Computed values

anatase TiO2 (space group I41/amd) (+2% biaxial strain in (001), no Poisson relaxation) was studied in PBEsol+D3(BJ), where its E(ε) − E(0) equals 13.92 meV per atom and its average in-plane stress (tensile positive) equals 9.494 GPa.
In experiments on unstrained La2O3 (P-3m1), the band gap is 5.4 eV (single crystal, optical absorption edge). hexagonal La2O3 (space group P-3m1) (ε = +2% along [0001], all other strain components zero) was studied in GW (G₀W₀@PBEsol), where its computed Eg equals 5.52 eV.
Within PBE, a free-standing 2D crystal of ordered Ge0.5Sn0.5SSe is found to have an ionisation energy of 6.12 eV.
matlockite (PbFCl) (space group P4/nmm) was studied in PBEsol, where its average electron effective mass equals 0.42 m_e.